DFT results

r2SCAN run on Zn₃P₂S₈ (space group P4̄n2) finished: computed minimum direct energy gap = 2.72 eV; vs experiment: band gap = 3.12 eV (optical)
PBEsol run on Pb₂(VO)₃(SeO₃)₅ (space group Pnma) (remark: in its own antiferromagnetic order) finished: magnetic moment per atom = 0.00 Bohr magnetons per atom